{"formula": "monoclinic Ge1 P1", "sg": "C2/m", "case": "2D sheet, 2 layers", "xc": "PBE+D3(BJ)", "calculated VBM–CBM gap [eV]": 0.74, "expt.": "bulk Ge1 P1 (C2/m): band gap 0.9 eV"}
{"formula": "Nb2As3P", "sg": "Cm", "case": "(010) surface, 10.0 Å film", "xc": "DFT-HSE06", "calculated VBM–CBM gap [eV]": 0.00}
{"formula": "galena (PbS)", "sg": "Fm-3m", "xc": "DFT-PBEsol", "calculated VBM–CBM gap [eV]": 0.21, "expt.": "band gap 0.42 eV (300 K)"}
{"formula": "orthorhombic Cd3 Se1 Te2", "sg": "Imm2", "case": "(010) slab, 20.2 Å film", "xc": "DFT-r2SCAN", "calculated VBM–CBM gap [eV]": 1.32}
{"formula": "trigonal F6 Ge1 K2", "sg": "P3̄m1", "case": "(101̄0) slab, 14.6 Å film", "xc": "HSE06@PBE", "calculated VBM–CBM gap [eV]": 8.31}
{"formula": "α-cristobalite SiO2", "sg": "P41212", "case": "(001) surface, 6.9 Å film", "xc": "DFT-HSE06", "calculated VBM–CBM gap [eV]": 5.35, "expt.": "bulk SiO2 (phase not stated): band gap 9.0 eV (300 K)"}
{"formula": "monoclinic Au1 Hf2 Ti2 Zn1", "sg": "Cm", "xc": "optB88-vdW", "calculated VBM–CBM gap [eV]": 0.00}
{"formula": "monoclinic Bi1 Ge2 Sb1 Te5", "sg": "Cm", "case": "(010) slab, 6.2 Å film", "xc": "HSE06@PBE", "remark": "doubtful: differences from other cells or methods may come from unequal k-meshes, smearings or other settings", "calculated VBM–CBM gap [eV]": 1.16}
{"formula": "WMo2", "sg": "Fmmm", "case": "(001) surface, 6.7 Å film", "xc": "LDA (VWN)", "calculated VBM–CBM gap [eV]": 0.00}
{"formula": "NaCl-type CsBr", "case": "(001) slab, 10.8 Å film", "xc": "DFT-PBEsol", "calculated VBM–CBM gap [eV]": 4.29, "expt.": "bulk CsBr (Pm-3m): band gap 7.3 eV"}
{"formula": "rhombohedral La1 O2 Rb1", "sg": "R3̄m", "xc": "DFT-PBE", "calculated VBM–CBM gap [eV]": 3.53}
{"formula": "In", "sg": "Im-3m", "case": "(111) surface, 18.7 Å film", "xc": "DFT-PBE", "calculated VBM–CBM gap [eV]": 0.00, "expt.": "bulk In (I4/mmm): band gap 0 eV (a metal, no gap)"}
{"formula": "B11 TiAg", "xc": "DFT-PBE", "calculated VBM–CBM gap [eV]": 0.00}
{"formula": "tetragonal O6 Pb2 Sn1 Ti1", "sg": "I4/m", "case": "(100) slab, 5.7 Å film", "xc": "DFT-PBE", "calculated VBM–CBM gap [eV]": 2.43}
{"formula": "zinc-blende GaAs", "sg": "F-43m", "case": "(110) surface, 8.1 Å film", "xc": "HSE06@PBE", "calculated VBM–CBM gap [eV]": 1.67, "expt.": "bulk GaAs (zincblende, F-43m): band gap 1.43 eV"}
{"formula": "Mg2ClBr3", "sg": "P2/m", "case": "sheet, 1 layer", "xc": "HSE06@PBE", "calculated VBM–CBM gap [eV]": 6.12}
{"formula": "TiCrSe2", "sg": "P-3m1", "case": "(11-20) surface, 7.1 Å film", "xc": "DFT (LDA)", "calculated VBM–CBM gap [eV]": 0.00}
{"formula": "orthorhombic Cd₂SnO₄", "case": "(010) slab, 14.9 Å film", "xc": "DFT-PBEsol", "calculated VBM–CBM gap [eV]": 0.54}
{"formula": "Janus SnSSe", "case": "2D sheet, 4 layers", "xc": "HSE06@PBE", "calculated VBM–CBM gap [eV]": 1.06, "expt.": "SnSSe (alloy, P-3m1): band gap 1.59 eV (nanostructure, diffuse reflectance)"}
{"formula": "monoclinic Bi4 Sb2 Te9", "sg": "C2/m", "case": "2D sheet, 1 layer", "xc": "DFT-HSE06", "calculated VBM–CBM gap [eV]": 1.14}
{"formula": "MoWSi4", "sg": "Cmmm", "xc": "DFT-PBEsol", "calculated VBM–CBM gap [eV]": 0.00}
{"formula": "chalcopyrite CuGaSe₂", "sg": "I4̄2d", "case": "(110) slab, 5.9 Å film", "xc": "DFT-PBEsol", "calculated VBM–CBM gap [eV]": 0.57, "expt.": "bulk CuGaSe2 (I-42d): band gap 1.69 eV (single crystal, listed with 7.7 K photoluminescence data)"}
{"formula": "monoclinic Ge1 Hf1 O8 Si1 Sn1", "sg": "Pm", "xc": "DFT (LDA)", "calculated VBM–CBM gap [eV]": 1.91}
{"formula": "InGaSeTe", "case": "sheet", "xc": "DFT-HSE06", "calculated VBM–CBM gap [eV]": 1.20}